Crystal	Space group	Case	Functional	Remark	Result	observed
Cs2PbSe2O8	R-3m	on the lattice of Rb2PbSe2O8	r²SCAN	without LO-TO splitting	ω_max(Γ) 929 cm-1	-
CaIrO3-type magnesium metagermanate	-	(010) biaxial strain, ε = +1%	PET-MAD-S 1.6+D3(BJ) (machine-learned potential)	-	volume 9.2 Å^3/atom	unstrained MgGeO3 (C2/c): volume 10.88 Å³/atom (293 K, diffraction)
AgHS	Aem2	-	LDA	without LO-TO splitting	ω_max(Γ) 2127 cm-1	-
AgCuAlIn3	I212121	-	PBEsol	-	volume 20.7 Å^3/atom	-
CaBeSe2	Cm	-	r²SCAN	-	θ_D from elastic constants 244.1 K	-
Ta2W2MoN5	P3m1	-	LDA	-	heat of formation -0.96 eV per atom	-
AuC2N3	Cmcm	-2.4% biaxial strain in the (001) plane	evGW@r2SCAN	-	calculated band-gap energy 4.39 eV	-
SrAl2S4 (strontium thioaluminate)	I422	(110) biaxial strain, ε = +1.6%	PET-OMat-S (machine-learned potential)	-	volume 24.6 Å^3/atom	-
TiCo2Al2	I4/mmm	at 2 GPa	EAM (force field)	-	volume 14.2 Å^3/atom	-
MgHg2Zn2Se5	I-4m2	-	LDA	-	heat of formation -0.57 eV per atom	-
rhombohedral bismuth iron oxide	R3c	-3% biaxial strain parallel to (0001), zero out-of-plane strain	PBEsol0	-	lowest Γ-point phonon frequency excluding acoustic modes (imaginary reported as negative) 96.57 cm-1	-
Ti4Al3	P6/mmm	-	HSE06	-	calculated band-gap energy 0.00 eV	-
TiMoCo2	Cmmm	-	MACE-MPA-0 (machine-learned potential)	-	compression modulus 202 GPa	-
Ba2CaSe3	P-3m1	-	PBEsol	without LO-TO splitting	ω_max(Γ) 213 cm-1	-
BaTe (barium monotelluride)	Pm-3m	pressure: 3 GPa	PET-MAD-S 1.6 (machine-learned potential)	-	Tr(κ_L)/3 at room temperature 3.128 W m⁻¹ K⁻¹; lattice thermal conductivity (κ_xx + κ_yy + κ_zz)/3 at room temperature with one isotope per element 3.161 W m⁻¹ K⁻¹	-
K3LuBrCl5	P1	-	HSE06	-	heat of formation -2.23 eV per atom	-
FeCuP	P4/nmm	-	LAK	-	density of states N(E) averaged over approximately E_F ± 0.2 eV 0.423 states/eV per atom	-
Ta6WPt	I4/mmm	-	HSE06	-	calculated band-gap energy 0.00 eV	-
CdGa4As4Te	R3m	-	PBEsol	-	volume 24.6 Å^3/atom	-
Li2BaHfO4	I-42m	on the lattice of Li2BaTiO4	PBEsol	without LO-TO splitting	ω_max(Γ) 694 cm-1	-
Y2Mn3FeAl4C2	Fmmm	-	LDA	doubtful: it includes the strain energy of another functional's geometry	heat of formation -0.41 eV per atom	-
Ag2PS3 (silver hexathiohypodiphosphate)	Imm2	-	PBEsol	without LO-TO splitting	ω_max(Γ) 477 cm-1	-
B3PAsSb	P3m1	-	r²SCAN	-	m_h* (harmonic average over directions) 0.253 mₑ; Hill-averaged shear modulus G_H 121.7 GPa; E_VRH 279.6 GPa; elastic tensor component C11 301.0 GPa; elastic tensor component C12 51.30 GPa	-
TiNiAl2	Cmcm	-	LDA	-	heat of formation -0.54 eV per atom	-
HfFeIrIn	F-43m	(110) biaxial strain, ε = -2.4%	r²SCAN	-	volume 15.4 Å^3/atom	-
Cu2HgTiSSe3	Cm	-	PBEsol	-	calculated band-gap energy 0.15 eV	-
PbTi2O5	Pmmn	-	PBEsol	-	heat of formation -2.63 eV per atom	-
Cd7S5Se2	R3m	-	PBEsol	-	electron effective mass m* 0.09 mₑ	-
Hf2ZnN	R-3m	(0001) biaxial strain, ε = +1.2%	PBEsol	-	lowest Γ-point phonon frequency excluding acoustic modes (imaginary reported as negative) 114.9 cm-1	-
MgSc2SnN4	I-42m	-	PET-OMat-S (machine-learned potential)	-	heat of formation -1.01 eV per atom	-
BiSbSe3	P2/m	-	r2SCAN+D3(BJ)-ATM+SOC	-	volume 28.2 Å^3/atom	-
HgCaC4N4S4	I-4	-	PBEsol	-	m_h* (harmonic average over directions) 3.736 mₑ	-